formula  space group  theory  average volume per atom [A^3/atom]  observed
Pt₅NiPdSi₂  I4̄m2  r²SCAN  16  -
A15 Cr₃Ir  -  rMS-RPBEl  12  volume = 12.85 Å³/atom (diffraction)